Calculated properties

1. hcp Ni in P63/mmc: EAM (force field) V/N 11 Å3/atom [lab value: Ni (Fm-3m): volume 10.94 Å³/atom (diffraction)]
2. ordered Si0.5Ge0.5 in Iba2, +3.6% isotropic strain within the (001) plane: DFT-PBE (remark: doubtful) DOS near EF (about ±0.2 eV) 0.133 states/eV per atom
3. GeSi3 in C2/m, at 3 GPa: Tersoff (force field) (remark: without LO-TO splitting) top zone-centre optical mode 552 cm-1 [lab value: Si0.75Ge0.25 (diamond-type random alloy, Fd-3m): highest zone-centre phonon 502 cm⁻¹ (film, 300 K, Raman scattering)]
4. ordered Hf0.5Ti0.5CO4 in I-4m2, under an applied pressure of 1.5 GPa: PET-OMat-S (machine-learned potential) V/N 9 Å3/atom
5. ordered AlP0.25As0.75 in Pmm2, -2.4% isotropic strain within the (001) plane: SevenNet-l3i5 (machine-learned potential) energy relative to the unstrained structure 7.867 meV atom⁻¹, direction-averaged in-plane stress σip (positive for tension) -2.335 GPa
6. rhombohedral Cl3CsGe, ε_[1-100] = +0.75%, uniaxial: DFT (LDA) calculated Eg^dir 1.975 eV
7. Ru2NbVN4 (ruthenium niobium vanadium nitride) in Cm, +2.4% isotropic strain within the (001) plane: DFT-PBE unit-cell edge length a 5.894 Å, unit-cell edge length b 5.681 Å, lattice parameter c 5.635 Å, mass density 8.109 g/cm3, avg. NN distance rNN 2.058 Å, minimum first-shell distance around Ru 2.031 Å
8. NbS2 in R-3m: DFT (LDA) DOS near EF (about ±0.2 eV) 0.563 states/eV per atom, average band velocity magnitude at EF 4.611 10⁵ m/s
9. NaBiZr2O6 (sodium bismuth zirconium oxide) in R3, +2% biaxial strain in (10-10), no Poisson relaxation: DFT-r2SCAN (remark: without LO-TO splitting) top zone-centre optical mode 757 cm-1
10. beta-cristobalite O2Si in I-42d: DFT-PBE V/N 16 Å3/atom [lab value: O2Si (P3221): volume 12.55 Å³/atom (diffraction)]
11. As2Se3 in C2/m, -1% isotropic strain within the (100) plane: PBE+D3(BJ) energy relative to the unstrained structure 1.505 meV atom⁻¹, direction-averaged in-plane stress σip (positive for tension) -1.074 GPa
12. ordered Al0.75Ga0.25H3 in R-3m: DFT-PBEsol bulk modulus K 33 GPa
13. MgZn5O6 (magnesium zinc oxide) in P31m, -2.25% biaxial strain in (0001), no Poisson relaxation: optB88-vdW calculated Eg^dir 1.186 eV
14. β-AuTi3, +0.8% isotropic strain within the (001) plane: DFT-PBEsol V/N 16 Å3/atom [lab value: unstrained AuTi3 (Pm-3n): volume 16.54 Å³/atom (diffraction)]
15. GaSb (gallium antimonide) in P63mc, at the lattice parameters of InSb: PET-OMAD-S (machine-learned potential) lowest optical-branch frequency at the BZ center (negative for an imaginary mode) 47.90 cm-1
16. Mg7SSeTe5 in Cm: WC heat of formation -1.0 eV/atom
17. intermetallic ReNi4 in I4/m: MACE-MPA-0 (machine-learned potential) bulk modulus K 256 GPa
18. ordered In0.5Al0.5P0.5As0.5 in Pmm2: PBEsol+D3(BJ) V/N 23 Å3/atom
19. MoTe2 (molybdenum telluride), free-standing 2D crystal, uniaxial strain of +3% parallel to the shortest primitive vector: DFT-PBE (remark: doubtful) DOS near EF (about ±0.2 eV) 0.143 states/eV per atom
20. w-BN in P63mc, ε_[11-20] = -0.8%, uniaxial: GW (G0W0@PBE) calculated Eg^dir 10.23 eV [lab value: BN (hexagonal layered, P63/mmc): smallest direct gap 6.36 eV (film, 300 K, photocurrent excitation spectroscopy)]
21. intermetallic Ti5Mn4Bi4 in R3m: DFT-PBE V/N 19 Å3/atom
22. intermetallic NbW3 in Cmmm: DFT-PBEsol unit-cell edge length a 3.174 Å, unit-cell edge length b 4.489 Å, lattice parameter c 9.015 Å, mass density 16.66 g/cm3, avg. NN distance rNN 2.726 Å, minimum first-shell distance around Nb 2.749 Å
23. C5Ge2Pb5 in P3m1, under an applied pressure of 1 GPa: DFT-r2SCAN V/N 19 Å3/atom
24. CsInO2 in P63/mmc, at 8 GPa: WC mh* (harmonic average over directions) 0.911 m_0
25. Li16Ta2P8O in R-3: MACE-MPA-0 (machine-learned potential) (remark: without LO-TO splitting) top zone-centre optical mode 430 cm-1
26. YSc2In3N6 (yttrium scandium indium nitride) in Cm, +2.4% isotropic strain within the (001) plane: DFT-PBE energy relative to the unstrained structure 10.90 meV atom⁻¹, direction-averaged in-plane stress σip (positive for tension) 5.292 GPa
27. intermetallic ScTaNb2Mn2 in Imm2, -2% isotropic strain within the (001) plane: DFT-PBEsol unit-cell edge length a 4.993 Å, unit-cell edge length b 5.275 Å, lattice parameter c 7.129 Å, mass density 9.224 g/cm3, avg. NN distance rNN 2.647 Å, minimum first-shell distance around Nb 2.541 Å
28. LaScO3 (lanthanum scandium oxide) in R-3c: DFT-HSE06 calculated Eg 5.8 eV [lab value: LaScO3 (Pnma): band gap 6.0 eV (onset of optical conductivity)]
29. ordered Hf0.5Zr0.5O2 in Pmmn, under an applied pressure of 3 GPa: DFT-PBEsol V/N 11 Å3/atom
30. LiNbO3-type LiO3Ta, initial symmetry: Cc (No. 9): revPBE energy difference ΔE with respect to the C2/c phase -20.87 meV atom⁻¹
31. ordered RbCl0.6Br0.4 in Immm, +1% biaxial strain in (001), no Poisson relaxation: MACE-MPA-0 (machine-learned potential) energy relative to the unstrained structure 0.665 meV atom⁻¹, direction-averaged in-plane stress σip (positive for tension) 0.268 GPa
32. HfTaTi2Si4 (hafnium tantalum titanium silicide) in Pmm2, under an applied pressure of 6 GPa: DFT-PBE V/N 15 Å3/atom